Compound & Space group & Case & Functional & Remark & Result & observed \\
\hline
TaTiSi2 & R-3m & - & GGA-PBEsol & - & V/N 16.3 Å³ per atom & - \\
NbS$_{6}$Sn$_{2}$ & - & isolated sheet & r²SCAN & - & DOS near E$_{F}$ (about ±0.4 eV) 0.230 states/eV per atom & - \\
Ta3Mo & Fm-3m & neutral Ta vacancy (next to 4 Mo and 4 Ta), 32-atom cell & LDA & - & DOS near E$_{F}$ (about ±0.4 eV) 1.016 states/eV per atom & - \\
tetragonal Cl$_{2}$OPt$_{2}$ & I4$_{1}$/amd & - & MACE-MPA-0 (machine-learned potential) & - & V/N 21.9 Å³ per atom & - \\
(100)-oriented tetragonal Ag$_{3}$SiTe$_{4}$ surface & I$\bar{4}$2m & 6.2 Å thick film & r²SCAN & - & surface energy σ 0.32 J/m^2 & - \\
tetragonal As$_{2}$HfNi$_{7}$ & I4/mmm & neutral missing Hf atom, 50-atom cell, chemical potentials of the pure elements & r²SCAN & - & energy of formation 3.93 eV & - \\
kesterite-type CZTS & - & Bi-for-Cu substitution (site 1 of 2), 1 in every 10 substituted & LDA & doubtful: it includes the strain energy of another functional's geometry & substitution energy E$_{sub}$ 2.84 eV & - \\
(101)-oriented tetragonal Mo$_{4}$PtTa$_{5}$ surface & P4/mmm & 9.5 Å thick film & r²SCAN & - & mean distance to the closest neighbouring atom 2.650 angstrom; distance between the top and bottom atomic planes of the slab 8.509 angstrom; separation of the closest pair of atoms 2.520 angstrom & - \\
(001)-oriented orthorhombic BaHfSe$_{3}$ surface & Cmcm & 10.4 Å thick film & HSE & - & surface energy σ 0.34 J/m^2 & - \\
tetragonal Al$_{4}$MgPd$_{3}$Y$_{2}$ & P$\bar{4}$m2 & neutral Y on the Mg site, 40-atom cell, chemical potentials of the pure elements & HSE & doubtful: it includes the strain energy of another functional's geometry & energy of formation 0.22 eV & - \\
tetragonal AsB$_{4}$P$_{3}$ & I$\bar{4}$2m & - & r²SCAN & - & V/N 12.1 Å³ per atom & - \\
(100)-oriented monoclinic Ag$_{5}$Pt$_{7}$ surface & P2/m & 11.9 Å thick film & HSE12s & doubtful: it includes the strain energy of another functional's geometry & surface energy σ 1.49 J/m^2 & - \\
tetragonal pentatitanium trisilicide (Ti$_{5}$Si$_{3}$) & I4/mcm & Sn-for-Si substitution (10-fold site), 1 in every 12 substituted & r²SCAN & - & lattice parameter a 6.571 angstrom; lattice constant c 11.57 angstrom; average distance from the dopant site to its 10 nearest neighbors 2.833 angstrom; volumetric strain based on volume per atom 2.026 % & - \\
(010)-oriented monoclinic LaRhSi$_{2}$ surface & P2$_{1}$/m & 8.2 Å thick film & GGA-PBEsol & - & work function φ 3.75 eV & - \\
(110)-oriented tetragonal Ir$_{5}$Sc$_{4}$Ti surface & P4/mmm & 8.7 Å thick film & MS-B86bl & - & work function φ 4.08 eV & - \\
CaTiF6 & C2/m & Y substituting for Ca, 1 in 4 & r²SCAN & - & substitution energy E$_{sub}$ -0.62 eV & - \\
MgNiO3 & Pnma & - & GGA-PBEsol & - & frequency of the lowest Γ-point optical mode (negative values denote imaginary frequencies) -94.99 cm-1 & - \\
tetragonal InMnTi$_{2}$ & P4/mmm & Zn-for-In substitution, 1 in every 8 substituted & r²SCAN & - & lattice parameter a 3.071 angstrom; lattice constant c 6.664 angstrom; average distance from the dopant site to its 12 nearest neighbors 2.928 angstrom; volumetric strain based on volume per atom -1.348 % & - \\
tetragonal AlCuHg$_{2}$Se$_{4}$ & I$\bar{4}$ & - & LDA & - & V/N 24.0 Å³ per atom & - \\
MgCu2SiS4 & I-42m & - & PET-OMAD-S (machine-learned potential) & - & V/N 18.2 Å³ per atom & MgCu2SiS4 (Pmn21): volume 18.83 Å³/atom (293 K, diffraction) \\
B2 plutonium monoselenide & - & - & HSE & - & maximum site-projected spin moment 5.382 Bohr magnetons & - \\
MgSiO3 & Imm2 & neutral O vacancy (site 4 of 4), 30-atom cell, from the pure elements & GGA-PBEsol & - & energy of formation 6.29 eV & - \\
orthorhombic Cd$_{3}$SSe$_{3}$Zn & Amm2 & neutral missing Se atom (next to 3 Cd and 1 Zn), 32-site supercell & rev-vdW-DF2 & - & calculated widest DOS gap near the Fermi level E$_{F}$ 1.288 eV; calculated HOMO-LUMO energy gap ΔE$_{HL}$ 1.288 eV & - \\
hexagonal AlCu$_{3}$Ti$_{2}$ & P6$_{3}$/mmc & neutral missing Al atom, 36-site supercell & HSE & - & DOS near E$_{F}$ (about ±0.4 eV) 0.441 states/eV per atom; spin polarization near E$_{F}$ 2.97 %; maximum site-projected spin moment 1.400 Bohr magnetons & - \\
ZrAuGa & Pnma & (110) surface, 3.4 Å film & HSE & - & work function φ 3.99 eV & - \\
(110)-oriented orthorhombic Al$_{3}$Ir$_{2}$La surface & Cmcm & 18.5 Å thick film & HSE12 & - & DOS near E$_{F}$ (about ±0.2 eV) 0.368 states/eV per atom & - \\
orthorhombic Cs$_{2}$PdTe$_{2}$ & Immm & - & HSE & - & V/N 39.1 Å³ per atom & - \\
trigonal Cr$_{2}$S$_{3}$Se & P3m1 & neutral Se on the Cr site (next to 3 S and 3 Se), 24-atom cell, chemical potentials of the pure elements & vdW-DF-C09 & doubtful: it includes the strain energy of another functional's geometry & energy of formation 5.47 eV & - \\
tetragonal Ge$_{2}$Ir$_{2}$La & P4/nmm & neutral missing Ge atom (5-fold site), 30-site supercell & HSE & - & DOS near E$_{F}$ (about ±0.4 eV) 0.417 states/eV per atom & - \\
WSnS2Se2 & Cm & - & HISS & - & calculated bandgap 0.00 eV & - \\
orthorhombic Fe$_{4}$Ni$_{5}$Pt$_{3}$ & Amm2 & - & HSE & - & DOS near E$_{F}$ (about ±0.4 eV) 0.273 states/eV per atom; spin polarization near E$_{F}$ -43.07 %; maximum site-projected spin moment 3.538 Bohr magnetons & - \\
cubic BaInPt$_{4}$ & F$\bar{4}$3m & neutral missing In atom, 24-atom cell, chemical potentials of the pure elements & PET-MAD-S 1.6 (machine-learned potential) & - & energy of formation 0.51 eV & - \\